brannerite-type MgV2O6 (space group C2/m) by r2SCAN+rVV10 => highest Γ-point phonon frequency without LO–TO splitting 948 1/cm, phonon frequency ω of the strongest Raman-active mode with 700 < ω < 1400 cm⁻¹ 948 1/cm, differential Raman cross-section per unit volume of the most intense peak between 700 and 1400 cm⁻¹ 1204.4 10⁻⁹ per cm and steradian, total Raman efficiency S_tot in the 700–1400 cm⁻¹ window without LO lines 1875.2 10⁻⁹ per cm and steradian, integrated intensity of the strongest Raman peak between 700 and 1400 cm⁻¹ relative to the whole spectrum 26 %; vs observed: highest zone-centre phonon = 922 cm⁻¹ (monoclinic brannerite-type, powder, 300 K, Raman)
Rb2Hf2SnO7 (space group P-1) by r2SCAN, of the electrons alone, at long wavelengths => refractive index 1.777, birefringence Δn 0.236
RhSb (space group Pnma) by r2SCAN+rVV10 => heat of formation -0.53 eV per atom
LuYRuPt (space group F-43m) by DFT-r2SCAN => density 11.91 g/cm^3, energy relative to competing phases 52 meV/atom, cohesive energy 5.97 eV per atom, electronic DOS g(EF) 0.36 per eV per atom